Simulation summary

formula, symmetry, functional, remark, volume per atom [Å3/atom], lab value
Cd3S2Se, Fdd2, HSE06, -, 27, -
orthorhombic nickel zinc mercury germanide (Ni8Zn5HgGe2), "Cmmm, orthorhombic", PET-OMat-S (machine-learned potential), -, 13, -
PdPtGe, P4/nmm, r2SCAN+SOC, -, 16, -
tetragonal Y6Cu4AgAu intermetallic, "I4/mmm, tetragonal", r2SCAN, -, 22, -
tetragonal Zr6Co4AgAu intermetallic, "I4/mmm, tetragonal", r2SCAN, -, 17, -
monoclinic AcCN2F, "P21/m, monoclinic", r2SCAN, -, 15, -
Hf3SnSe8, P2/m, rVV10, -, 26, -
monoclinic VH4O2Cl2, "C2/m, monoclinic", r2SCAN, not the ground state, 13, -
Cd2Sn2As3Sb, P1, PET-MAD-S 1.6+D3(BJ) (machine-learned potential), -, 29, -
BaIr2Ga5, C2/m, r2SCAN, -, 20, -
FeCr2Se4, C2/m, PBEsol, -, 17, -
Mo, Im-3m, PBEsol, -, 15, volume = 15.57 Å³/atom (diffraction)
tetragonal Li2TlAsS4, "I-42m, tetragonal", LDA, -, 21, -
HfZr2SiC4, P3m1, HSE06, -, 15, -
trigonal BaSr2FeSn2O9, "P-3m1, trigonal", PBEsol, -, 13, -
Pt3S4Te2, C2/m, PBEsol, -, 20, -